Simulation summary

Q: What does DFT (PBEsol) give for cubic manganese iron titanium oxide (MnFeTi4O8) (space group F-43m)?
A: The density of states within about 0.4 eV of the Fermi energy is 0.631 states/eV per atom, the spin polarization near the Fermi level is -39.10 %, the maximum local spin moment is 4.165 μB and the ΔE_mix vs. Fd-3m MnTi2O4 and Fd-3m FeTi2O4 is -2.445 meV/atom.

Task: estimate the TPSS result for a (100) slab of t-zirconium dioxide (film thickness 8.9 Å).
Answer: ionization potential (IP) 5.0 eV

Q: What does DFT (PBE) give for the (11-20) surface of CdZn3O4 (space group P3m1) (6.7 Å film)?
A: The ionization potential (IP) is 5.9 eV.

Task: estimate the MS2 result for fluorite strontium fluoride (space group Fm-3m).
Answer: calculated energy gap 7.7 eV

Task: estimate the DFT (PBEsol) result for a (100) slab of monoclinic ordered W0.5Mo0.5Si2 (space group C2/m) (film thickness 11.7 Å).
Answer: mean nearest-neighbour distance 2.552 Å, slab thickness between the outermost nuclei 10.24 Å and shortest nearest-neighbor distance 2.515 Å

Q: What does vdW-DF-C09 give for a (11-20) slab of trigonal InAlSbAs (space group P3m1) (film thickness 6.6 Å)?
A: The electron affinity (EA) is 4.3 eV.

Q: What does PET-OMat-S (machine-learned potential) give for bct silicon (space group I4/mmm)?
A: The cell volume per atom is 22 Å^3/atom.
Experimentally, Si (Fd-3m) has a volume of 20.02 Å³/atom (300 K, diffraction).

Task: estimate the HSE06@PBE result for a (10-10) slab of wurtzite aluminum nitride (film thickness 10.8 Å).
Answer: calculated energy gap 3.8 eV
Experiment gives bulk AlN (adamantine, P63mc) a band gap of 6.2 eV (300 K).